{"compound": "Hf2ZrTiN4", "space_group": "P2/m", "method": "DFT-PBEsol", "lattice constant a [Å]": 5.447, "lattice constant b [Å]": 3.153, "lattice constant c [Å]": 5.454, "density [g/cm³]": 10.39, "mean distance to the nearest neighbour [Å]": 2.215, "β of the conventional cell [°]": 109.5}
{"compound": "SmMn2BSi", "space_group": "Cmcm", "method": "DFT-PBE", "lattice constant a [Å]": 3.967, "lattice constant b [Å]": 10.59, "lattice constant c [Å]": 6.973}
{"compound": "Pb2CuWO6", "space_group": "I4/m", "system": "+2% strain applied along the [001] axis", "method": "DFT-PBEsol", "lattice constant a [Å]": 5.306, "lattice constant c [Å]": 9.053, "density [g/cm³]": 9.873, "mean distance to the nearest neighbour [Å]": 2.078, "shortest distance from Cu to its first shell of neighbours [Å]": 1.934, "longest distance from Cu to its first shell of neighbours [Å]": 1.934}
{"compound": "Ti2VWSi8", "space_group": "C222", "system": "-3% (001) biaxial strain", "method": "DFT (r2SCAN)", "lattice constant a [Å]": 7.914, "lattice constant b [Å]": 8.221, "lattice constant c [Å]": 4.711, "density [g/cm³]": 6.016, "mean distance to the nearest neighbour [Å]": 2.443, "shortest distance from W to its first shell of neighbours [Å]": 2.516}
{"compound": "TiNb3O8", "space_group": "Immm", "system": "-1% (001) biaxial strain", "method": "DFT (r2SCAN)", "lattice constant a [Å]": 5.881, "lattice constant b [Å]": 6.661, "lattice constant c [Å]": 6.906, "density [g/cm³]": 5.581, "mean distance to the nearest neighbour [Å]": 1.966, "shortest distance from Ti to its first shell of neighbours [Å]": 1.929}
{"compound": "K2PdC2", "space_group": "P-3m1", "system": "+1.2% strain applied along the [0001] axis", "method": "DFT-PBE", "lattice constant a [Å]": 5.153, "lattice constant c [Å]": 5.348, "density [g/cm³]": 2.817, "mean distance to the nearest neighbour [Å]": 2.127, "shortest distance from C to its first shell of neighbours [Å]": 1.276, "longest distance from C to its first shell of neighbours [Å]": 1.276, "observed": "unstrained K2PdC2 (P-3m1): a = 5.106 Å (298 K, neutron powder diffraction)"}
{"compound": "Hg2BiBr", "space_group": "R-3m", "system": "at 2 GPa", "method": "DFT-PBE", "lattice constant a [Å]": 4.310, "lattice constant c [Å]": 22.02, "density [g/cm³]": 9.705, "mean distance to the nearest neighbour [Å]": 3.061}
{"compound": "Tb2Co3Si5", "space_group": "C2/c", "method": "DFT-PBE", "lattice constant a [Å]": 10.78, "lattice constant b [Å]": 11.44, "lattice constant c [Å]": 5.513, "β of the conventional cell [°]": 118.7, "observed": "a = 10.743, b = 11.435, c = 5.497 Å (diffraction, on the paper's own axes)"}
{"compound": "Nb2AsP", "space_group": "Cc", "system": "-1.6% (001) biaxial strain", "method": "DFT (r2SCAN)", "lattice constant a [Å]": 9.456, "lattice constant b [Å]": 9.455, "lattice constant c [Å]": 6.348, "density [g/cm³]": 7.352, "mean distance to the nearest neighbour [Å]": 2.540, "shortest distance from Nb to its first shell of neighbours [Å]": 2.517}
{"compound": "γ-Nb4N3", "space_group": "I4/mmm", "method": "DFT-PBEsol", "lattice constant a [Å]": 4.363, "lattice constant c [Å]": 8.585, "density [g/cm³]": 8.407, "mean distance to the nearest neighbour [Å]": 2.158, "shortest distance from Nb to its first shell of neighbours [Å]": 2.146, "longest distance from Nb to its first shell of neighbours [Å]": 2.181, "observed": "a = 4.386, c = 8.683 Å (γ); NbN0.75 (alloy, tetragonal, I4/mmm): density = 8.32 g/cm³ (300 K, 42.9 at.% N)"}
{"compound": "HfVO4", "space_group": "Cmmm", "system": "under an applied pressure of 8 GPa", "method": "DFT-PBEsol", "lattice constant a [Å]": 6.446, "lattice constant b [Å]": 6.502, "lattice constant c [Å]": 3.061, "density [g/cm³]": 7.596, "mean distance to the nearest neighbour [Å]": 1.929, "shortest distance from Hf to its first shell of neighbours [Å]": 2.034}
{"compound": "Ba2YPaO6", "space_group": "Fm-3m", "system": "under an applied pressure of 2.5 GPa", "method": "DFT (r2SCAN)", "lattice constant a [Å]": 8.744, "density [g/cm³]": 6.862, "mean distance to the nearest neighbour [Å]": 2.350, "shortest distance from Y to its first shell of neighbours [Å]": 2.215, "longest distance from Y to its first shell of neighbours [Å]": 2.215, "change in volume [%]": -1.860, "observed": "Ba2YPaO6 (Fm-3m) at ambient pressure: a = 8.718 Å (X-ray powder camera)"}
{"compound": "Ga4Se3S", "space_group": "R3m", "system": "+1.6% (0001) biaxial strain", "method": "PBE+D3(BJ)", "lattice constant a [Å]": 3.788, "lattice constant c [Å]": 46.62, "density [g/cm³]": 4.711, "mean distance to the nearest neighbour [Å]": 2.448, "shortest distance from Se to its first shell of neighbours [Å]": 2.480, "longest distance from Se to its first shell of neighbours [Å]": 2.481}
{"compound": "Zr5Sn3O", "space_group": "P6_3/mcm", "method": "DFT (r2SCAN)", "lattice constant a [Å]": 8.446, "lattice constant c [Å]": 5.761, "density [g/cm³]": 7.728, "mean distance to the nearest neighbour [Å]": 2.699, "shortest distance from Sn to its first shell of neighbours [Å]": 2.950, "longest distance from Sn to its first shell of neighbours [Å]": 3.691}
{"compound": "In2Al3As5", "space_group": "C2", "system": "+2% (001) biaxial strain", "method": "DFT-PBE", "lattice constant a [Å]": 13.43, "lattice constant b [Å]": 6.023, "lattice constant c [Å]": 9.395, "density [g/cm³]": 4.328, "mean distance to the nearest neighbour [Å]": 2.532, "shortest distance from Al to its first shell of neighbours [Å]": 2.492}
{"compound": "TiSi5C6", "space_group": "P3m1", "method": "DFT-PBEsol", "lattice constant a [Å]": 3.116, "lattice constant c [Å]": 15.37, "density [g/cm³]": 3.347, "mean distance to the nearest neighbour [Å]": 1.897}
{"compound": "YScO3", "space_group": "R-3c", "system": "under an applied pressure of 1.5 GPa", "method": "DFT (r2SCAN)", "lattice constant a [Å]": 5.635, "lattice constant c [Å]": 13.54, "density [g/cm³]": 4.866, "mean distance to the nearest neighbour [Å]": 2.100, "shortest distance from O to its first shell of neighbours [Å]": 2.080, "longest distance from O to its first shell of neighbours [Å]": 2.180, "observed": "YScO3 (perovskite, Pnma) at ambient pressure: density = 4.931 g/cm³ (from unit-cell volume)"}
{"compound": "HfSnSe2Te2", "system": "2D form", "method": "DFT-PBE", "lattice constant a [Å]": 3.865, "lattice constant b [Å]": 6.966, "mean distance to the nearest neighbour [Å]": 2.770, "height between the outermost atoms [Å]": 3.713, "shortest distance from Te to its first shell of neighbours [Å]": 2.901, "longest distance from Te to its first shell of neighbours [Å]": 3.013}
{"compound": "cubic Y2O3", "method": "DFT-PBE", "lattice constant a [Å]": 10.66, "density [g/cm³]": 4.950, "mean distance to the nearest neighbour [Å]": 2.264, "observed": "a = 10.6 Å, density = 5.03 g/cm³ (cubic, theoretical density)"}
{"compound": "Nb3Ge", "space_group": "Pm-3m", "method": "DFT-PBEsol", "lattice constant a [Å]": 4.051, "density [g/cm³]": 8.773, "mean distance to the nearest neighbour [Å]": 2.865, "observed": "Nb3Ge (β-W type, Pm-3n): density = 8.47 g/cm³ (X-ray density)"}
{"compound": "Al3InN4", "space_group": "Pm-3m", "method": "DFT (LDA)", "lattice constant a [Å]": 4.224, "density [g/cm³]": 5.548, "mean distance to the nearest neighbour [Å]": 2.112, "shortest distance from In to its first shell of neighbours [Å]": 2.112, "longest distance from In to its first shell of neighbours [Å]": 2.112}
{"compound": "Ni2Zn2SbAs", "space_group": "P4mm", "method": "DFT-PBEsol", "lattice constant a [Å]": 3.572, "lattice constant c [Å]": 6.872, "density [g/cm³]": 8.427, "mean distance to the nearest neighbour [Å]": 2.536}
{"compound": "thortveitite-type Mg2As2O7", "space_group": "C2/m", "method": "DFT-PBE", "lattice constant a [Å]": 6.647, "lattice constant b [Å]": 8.656, "lattice constant c [Å]": 4.830, "density [g/cm³]": 3.817, "mean distance to the nearest neighbour [Å]": 1.768, "β of the conventional cell [°]": 103.6, "observed": "a = 6.567, b = 8.524, c = 4.739 Å (X-ray diffraction, on the paper's own axes), density = 4.004 g/cm³ (thortveitite type, X-ray density)"}
{"compound": "tetragonal WSi2", "space_group": "I4/mmm", "system": "+2.4% uniaxial strain along [110]", "method": "DFT-PBEsol", "lattice constant a [Å]": 3.238, "lattice constant c [Å]": 7.793, "density [g/cm³]": 9.756, "mean distance to the nearest neighbour [Å]": 2.586, "shortest distance from Si to its first shell of neighbours [Å]": 2.578, "longest distance from Si to its first shell of neighbours [Å]": 2.669, "observed": "unstrained WSi2 (C11b, I4/mmm): a = 3.2, c = 7.81 Å; unstrained WSi2 (tetragonal, I4/mmm): density = 9.87 g/cm³ (theoretical density)"}
{"compound": "alpha-ScHO2", "space_group": "Pnma", "method": "DFT-PBE", "lattice constant a [Å]": 10.37, "lattice constant b [Å]": 3.239, "lattice constant c [Å]": 4.816, "density [g/cm³]": 3.200, "mean distance to the nearest neighbour [Å]": 1.461, "observed": "ScHO2 (orthorhombic, Cmcm): density = 3020 kg/m³"}
{"compound": "SbSBr", "space_group": "Pnma", "system": "+1.5% (001) biaxial strain", "method": "PBE+D3(BJ)", "lattice constant a [Å]": 8.303, "lattice constant b [Å]": 3.989, "lattice constant c [Å]": 9.583, "density [g/cm³]": 4.891, "mean distance to the nearest neighbour [Å]": 2.651, "shortest distance from Sb to its first shell of neighbours [Å]": 2.507, "observed": "SbSBr (Pnma): a = 8.178, b = 3.934, c = 9.7 Å (diffraction, on the paper's own axes); unstrained SbSBr (Pnma): density = 4.94 g/cm³ (298 K, X-ray)"}
{"compound": "FeNi3B2", "space_group": "Fmm2", "system": "-0.75% biaxial strain in the (100) plane", "method": "DFT-PBE", "lattice constant a [Å]": 4.254, "lattice constant b [Å]": 7.072, "lattice constant c [Å]": 7.017, "density [g/cm³]": 7.977, "mean distance to the nearest neighbour [Å]": 2.131, "shortest distance from B to its first shell of neighbours [Å]": 2.125}
{"compound": "TiVSi4", "space_group": "F222", "system": "under an applied pressure of 6 GPa", "method": "DFT-PBE", "lattice constant a [Å]": 4.636, "lattice constant b [Å]": 8.007, "lattice constant c [Å]": 8.383, "density [g/cm³]": 4.507, "mean distance to the nearest neighbour [Å]": 2.477, "shortest distance from Ti to its first shell of neighbours [Å]": 2.494}
{"compound": "B1 NaBr", "method": "DFT-PBE", "lattice constant a [Å]": 6.042, "density [g/cm³]": 3.099, "mean distance to the nearest neighbour [Å]": 3.021, "shortest distance from Br to its first shell of neighbours [Å]": 3.021, "longest distance from Br to its first shell of neighbours [Å]": 3.021, "observed": "a = 5.936 Å (rocksalt), density = 3.203 g/cm³ (cubic, 298 K)"}
{"compound": "IrPtSi2", "space_group": "P21/m", "system": "+1.5% biaxial strain in the (100) plane", "method": "DFT-PBEsol", "lattice constant a [Å]": 5.375, "lattice constant b [Å]": 3.604, "lattice constant c [Å]": 6.125, "density [g/cm³]": 12.41, "mean distance to the nearest neighbour [Å]": 2.420, "shortest distance from Ir to its first shell of neighbours [Å]": 2.402}
{"compound": "LiCu2P2", "space_group": "I4/mmm", "method": "DFT-PBEsol", "lattice constant a [Å]": 3.841, "lattice constant c [Å]": 9.441, "density [g/cm³]": 4.673, "mean distance to the nearest neighbour [Å]": 2.365, "observed": "a = 3.887, c = 9.55 Å (diffraction)"}
{"compound": "PtPd2NiSi4", "space_group": "Pm", "method": "DFT-PBEsol", "lattice constant a [Å]": 8.020, "lattice constant b [Å]": 3.487, "lattice constant c [Å]": 8.039, "density [g/cm³]": 8.585, "mean distance to the nearest neighbour [Å]": 2.374, "β of the conventional cell [°]": 95.01}